formula & symmetry & system & measured & functional & remark & result \\
\hline
tetragonal strontium magnesium oxide (SrMgO₂) & No. 129 & keeping the BaMgO₂ lattice & - & DD-RSH-CAM & - & calculated energy band gap 5.59 eV \\
tetragonal calcium nickel nitride & No. 131 & - & - & r2SCAN & - & ΔH_f -0.76 eV/atom \\
Heusler ScCu2In & Fm-3m & +2% biaxial strain in the (001) plane & - & HSE06 & - & lowest optical-branch frequency at the BZ center (negative for an imaginary mode) 111.2 cm⁻¹ \\
tungsten & - & +1% strain applied along the [111] axis & unstrained W (Im-3m): volume 15.85 Å³/atom (diffraction) & GFN1-xTB (tight binding) & - & volume per atom 17.2 Å³ per atom \\
orthorhombic titanium zirconium bismuth antimonide (Ti₂Zr₂BiSb) & No. 63 & - & - & SOGGA & - & volume per atom 20.7 Å³ per atom \\
tetragonal MoNbAl₂ intermetallic & No. 123 & keeping the TiNbAl₂ lattice & - & r2SCAN+rVV10 & doubtful & mean magnitude of the group velocity on the Fermi surface 5.184 10⁵ m/s \\
Sc2Ru2Al & Immm & +0.8% biaxial strain in the (001) plane & - & PET-OMat-S (machine-learned potential) & - & energy relative to the unstrained structure 1.794 meV per atom; half-trace of the in-plane stress tensor (compression negative) 1.990 GPa \\
monoclinic yttrium aluminum telluride (YAlTe₂) & No. 6 & - & - & MS-PBEl & doubtful: so small a gap may close between the k-points & calculated energy band gap 0.03 eV \\
tetragonal HfMnGa intermetallic & No. 107 & - & - & r2SCAN & - & isotropic shear modulus μ (Hill approximation) 73.04 GPa; Hill-averaged Young's modulus 190.0 GPa; c11 261.4 GPa; c12 98.30 GPa; c13 129.1 GPa; c33 200.5 GPa \\
rhombohedral Ta₂CoAl₃ intermetallic & No. 166 & +1% strain applied along the [11-20] axis & - & TM & - & volume per atom 14.5 Å³ per atom \\
tetragonal Ti₆Au₄InPb intermetallic & No. 139 & - & - & HSE06 & doubtful: the cells may be in different spin or electronic states, so their differences needn't come from the stated change & volume per atom 17.6 Å³ per atom \\
orthorhombic ordered W₀.₈Mo₀.₂ & No. 69 & - & - & PBEsol & - & lowest optical-branch frequency at the BZ center (negative for an imaginary mode) 79.16 cm⁻¹ \\
tetragonal ordered Mg₀.₅Zn₀.₅Se & No. 115 & under biaxial strain of +1.5% in the (001) plane & - & LDA & - & volume per atom 23.7 Å³ per atom \\
HgScAu2Si2 & P-6m2 & - & - & PBEsol & - & bulk modulus 109 GPa \\
monoclinic GaTlSSe & No. 12 & - & - & rVV10 & - & bulk modulus 26 GPa \\
orthorhombic BaZnInGa₂ intermetallic & No. 44 & - & - & vdW-DF-cx & - & density of states N(E) averaged over approximately E_F ± 0.2 eV 0.377 states/eV per atom \\
tetragonal TlNa₂PS₄ & No. 121 & - & - & r2SCAN+SOC & - & volume per atom 24.9 Å³ per atom \\
Cu2SiS3 & Cmc21 & - & Cu2SiS3 (Cc): band gap 2.56 eV (powder) & PBEsol+D3(BJ) & - & calculated direct band gap 1.470 eV \\
Ba2InGaO5 & Ima2 & - & - & SevenNet-0 (machine-learned potential) & - & volume per atom 16.4 Å³ per atom \\
monoclinic ordered Ge₀.₂₅Si₀.₇₅ & No. 9 & - & - & MS-B86bl & - & density of states N(E) averaged over approximately E_F ± 0.2 eV 0.050 states/eV per atom \\
rhombohedral calcium yttrium selenide (CaYSe₂) & No. 166 & - & - & PBEsol & - & lowest optical-branch frequency at the BZ center (negative for an imaginary mode) 148.8 cm⁻¹; phonon-limited basal-plane resistivity at room temperature 22.51 μΩ-cm; phonon contribution to the c-axis resistivity at room temperature 31.35 μΩ-cm; electron-phonon coupling strength λ 0.339; average distance an electron travels between collisions at room temperature 7.353 nm \\
rhombohedral Cd₆S₅Se & No. 160 & - & - & PBEsol & without LO-TO splitting & top zone-centre optical mode 293 cm⁻¹ \\
rhombohedral palladium lead fluoride (PdPbF₆) & No. 148 & under biaxial strain of +2% in the (0001) plane & - & PBEsol & without LO-TO splitting & top zone-centre optical mode 541 cm⁻¹ \\
rhombohedral lanthanum oxide & No. 148 & - & La2O3 (Ia-3): volume 18.62 Å³/atom (diffraction) & LDA & - & volume per atom 18.0 Å³ per atom \\